{"compound": "A15 Nb3Si", "system": "uniaxial strain ε = +2.4% along [001]", "method": "r²SCAN", "mean density of states in a window of roughly ±0.2 eV centred on EF [states/eV per atom]": 1.116, "uniaxial tensile stress (negative in compression) [GPa]": 4.299}
{"compound": "LaMg5", "space_group": "#216", "method": "PET-OMAD-S (machine-learned potential)", "mean atomic volume [Å^3/atom]": 25.6}
{"compound": "NiPtTa", "space_group": "#12", "method": "PBEsol+DMFT", "calculated bandgap energy [eV]": 0.00}
{"compound": "Cu4La3Sn4", "space_group": "#217", "method": "r²SCAN", "calculated bandgap energy [eV]": 0.00}
{"compound": "MnNi2Pt", "space_group": "#123", "system": "fixed MnPtPd2 cell", "method": "LDA", "remark": "doubtful", "MAE per atom (> 0 for easy axis) [meV/atom]": 0.494, "uniaxial magnetocrystalline anisotropy constant Ku (positive for easy axis) [MJ/m³]": 5.697}
{"compound": "AuCu2S2", "space_group": "I4/mmm", "method": "rev-vdW-DF2", "ΔHf [eV/atom]": -0.13}
{"compound": "SnCd3STe3", "space_group": "P3m1", "system": "+1.6% biaxial strain in the (11-20) plane", "method": "HSE06", "lattice constant a [Å]": 4.760, "unit cell dimension c [Å]": 14.33, "ρ [g/cm3]": 5.225, "average nearest-neighbour interatomic distance [Å]": 2.776, "minimum first-shell distance around S [Å]": 2.565, "distance from S to its farthest first-shell neighbor [Å]": 2.754}
{"compound": "Pt2Si", "space_group": "#139", "system": "[110] axis strained by +2%, remaining dimensions unchanged", "method": "r²SCAN", "average nearest-neighbour interatomic distance [Å]": 2.487, "minimum first-shell distance around Si [Å]": 2.487, "distance from Si to its farthest first-shell neighbor [Å]": 2.487}
{"compound": "BGe2Mn6", "space_group": "#189", "method": "SevenNet-l3i5 (machine-learned potential)", "remark": "doubtful: it relaxed to a cell whose proportions differ from the given one's by over 8%", "lowest zone-centre optic mode frequency (negative when imaginary) [cm^-1]": 87.22}
{"compound": "Br3HgRb", "space_group": "#221", "method": "LDA (VWN)", "calculated bandgap energy [eV]": 0.00}
{"compound": "AuO2Rh", "space_group": "#166", "system": "[1-100]–[0001] shear strain: +5.4%", "method": "r²SCAN", "strong optical absorption onset E_onset at 10 μm⁻¹ [eV]": 1.537, "reflectance (589 nm) [%]": 41.43, "n(589 nm)": 3.584, "imaginary refractive index (589 nm)": 1.861, "n(193 nm)": 1.837}
{"compound": "Cd3Mg2Se4Te", "space_group": "R3m", "method": "r²SCAN", "C13 [GPa]": 32.31, "C33 [GPa]": 77.98, "C44 [GPa]": 13.36, "Poisson's ratio (Hill)": 0.352, "polycrystalline P-wave velocity [km/s]": 3.801, "transverse elastic wave velocity in the polycrystal [km/s]": 1.817}
{"compound": "C18H22Al2O4Se2", "space_group": "P-1", "system": "at 2 GPa", "method": "r²SCAN+rVV10", "calculated bandgap energy [eV]": 3.68}
{"compound": "β-GaSe", "space_group": "#194", "system": "uniaxial strain ε = -1% along [11-20]", "experimental value": "unstrained GaSe (P63/mmc): band gap 2.01 eV (295 K, photoluminescence peak)", "method": "SCAN0", "calculated bandgap energy [eV]": 2.90}
{"compound": "HfN2Ti2", "space_group": "#71", "method": "PBEsol", "lowest zone-centre optic mode frequency (negative when imaginary) [cm^-1]": 159.0}
{"compound": "epsilon-Co", "space_group": "#213", "system": "biaxially strained by -3.6% in the (001) plane", "method": "PBEsol", "remark": "doubtful", "E(ε) − E(0) [meV/atom]": 33.15}